Simulation summary

A sheet of WS2 was studied in SCAN, where its electron affinity equals 3.98 eV. SrC2-II [C2/c, no. 15] (-2% [001] uniaxial strain) was studied in DFT-PBE (remark: doubtful), where its hole mass (harmonic mean over directions) equals 3.277 m_e. Within hybrid DFT (HSE06), a freestanding sheet of MoS2 (in the unit cell of MoSe2) is found to have a theoretical band gap of 1.50 eV. Within DFT-PBE, SiO2 [C2, no. 5] is found to have a shortest distance from O to its first shell of neighbours of 1.616 Å and a longest distance from O to its first shell of neighbours of 1.652 Å. WAsBr [P-3m1, no. 164] was studied in hybrid DFT (HSE06), where its theoretical band gap equals 0.00 eV. CsTlBr2 [P-3m1, no. 164] was studied in PET-MAD-S 1.6 (machine-learned potential), where its elastic constant C44 equals 10.09 GPa, its Poisson's ratio (Hill average) equals 0.337, its longitudinal speed of sound in a polycrystal equals 2.152 km/s, its transverse speed of sound in a polycrystal equals 1.068 km/s and its elastic Debye temperature equals 102.2 K. Within PET-OMat-S (machine-learned potential), ZrPb [Pm-3m, no. 221] (remark: without LO-TO splitting) is found to have a highest zone-center phonon of 134 cm-1. Mn3Ni3Sn2 [Amm2, no. 38] (+1.2% isotropic strain within the (001) plane) was studied in SevenNet-l3i5 (machine-learned potential), where its energy relative to the unstrained cell equals 2.084 meV/atom and its mean in-plane stress, positive in tension equals 2.022 GPa. Within GFN1-xTB (tight binding), WSSe [P-3m1, no. 164] (+2% (0001) biaxial strain, out-of-plane dimension fixed) is found to have an electron effective mass of 0.62 m_e. Within AM05, InCoO3 [P4mm] (at 6 GPa) (remark: doubtful) is found to have a density of states within about 0.2 eV of the Fermi level of 0.389 states/eV per atom. Au2CuSn3 [R-3c] was studied in DFT (LDA) (remark: doubtful: it includes the strain energy of another functional's geometry), where its formation energy equals -0.17 eV/atom. Within r²SCAN+D3(BJ), Al4PAs3 [Pmm2, no. 25] is found to have a theoretical band gap of 1.67 eV. Al4N3F3 [C2, no. 5] was studied in DFT (LDA), where its theoretical smallest direct gap equals 3.144 eV. In2Ga4P5As [Cm, no. 8] was studied in HSE06@PBE, where its theoretical band gap equals 1.32 eV. Within DFT-PBEsol, ZnSnN2 [P3m1, no. 156] is found to have a shear modulus (Hill average) of 60.15 GPa, a Young's modulus (Hill average) of 158.0 GPa, an elastic constant C11 of 238.4 GPa, an elastic constant C12 of 113.0 GPa, an elastic constant C13 of 81.72 GPa and an elastic constant C33 of 240.9 GPa. NiAs-type NbS was studied in SevenNet-0 (machine-learned potential), where its formation energy equals -0.90 eV/atom. SnSi2CGe2 [Imm2, no. 44] was studied in SevenNet-l3i5 (machine-learned potential), where its volume equals 19.6 Å³/atom. Hg4Zn4S7Se [P3m1] (-1.5% uniaxial strain along [0001]) was studied in PET-OMat-S (machine-learned potential), where its volume equals 23.8 Å³/atom. Zr2Ga [I4/mcm] was studied in MACE-MPA-0 (machine-learned potential), where its lowest optical phonon at the zone centre (negative if imaginary) equals 73.51 cm⁻¹. NiGa2Te4 [P-42m, no. 111] was studied in PET-OMat-S (machine-learned potential), where its elastic constant C44 equals 15.07 GPa, its highest zone-centre vibration of the computed cell equals 213.6 cm⁻¹, its Poisson's ratio (Hill average) equals 0.333, its longitudinal speed of sound in a polycrystal equals 2.848 km/s, its transverse speed of sound in a polycrystal equals 1.425 km/s and its elastic Debye temperature equals 153.7 K. IrIn [Pm-3m] (+1% biaxial strain in the (001) plane) was studied in DFT-PBE, where its lowest optical phonon at the zone centre (negative if imaginary) equals 147.9 cm⁻¹. Within PBEsol+D3, Sr2MgSn2O7 [P-421m, no. 113] (remark: doubtful: it includes the strain energy of another functional's geometry) is found to have a formation energy of -2.24 eV/atom. Al3As2Sb [P3m1, no. 156] was studied in DFT-PBE, where its hole mass (harmonic mean over directions) equals 0.214 m_e, its shear modulus (Hill average) equals 35.77 GPa, its Young's modulus (Hill average) equals 89.24 GPa, its elastic constant C11 equals 111.9 GPa and its elastic constant C12 equals 34.52 GPa. Within DFT-PBE, MoPb2 [P6422, no. 181] (-2.25% [1-100] uniaxial strain) is found to have an energy relative to the unstrained cell of 3.536 meV/atom and a uniaxial stress, positive in tension of -2.370 GPa. GeSSe [P3m1, no. 156] was studied in PET-MAD-S 1.6+D3(BJ) (machine-learned potential), where its elastic constant C44 equals 8.66 GPa. SnSiO4 [P2] (at 4.5 GPa) was studied in DFT-PBEsol, where its lattice constant a equals 5.734 Å, its lattice constant b equals 4.747 Å, its lattice constant c equals 8.279 Å, its density equals 4.712 g/cm³, its mean distance to the nearest neighbour equals 1.718 Å and its shortest distance from Sn to its first shell of neighbours equals 1.929 Å. Within PET-OMat-S (machine-learned potential), FeSi [Pm-3m, no. 221] is found to have a volume of 10.5 Å³/atom. SrAl2TiO6 [Imm2, no. 44] was studied in rigid-ion Morse (force field) (remark: without LO-TO splitting), where its highest zone-center phonon equals 882 cm-1. Rh6B2Sn5 [P-62m] was studied in rSCAN, where its density of states within about 0.4 eV of the Fermi level equals 0.283 states/eV per atom. Within DFT-PBE, ScGaAl2N4 [Cm, no. 8] (uniaxial strain ∥ [010]: -4.5%, transverse dimensions constant) is found to have an electron effective mass of 0.30 m_e. Ag5PS4Cl2 [Amm2] (-1.6% biaxial strain in the (010) plane) was studied in DFT-PBE, where its volume equals 21.8 Å³/atom. In experiments on unstrained Ag5PS4Cl2 (Amm2), the volume is 21.53 Å³/atom (diffraction). ZnCdHgSe3 [P3m1] was studied in DFT-PBEsol (remark: without LO-TO splitting), where its highest zone-center phonon equals 214 cm-1.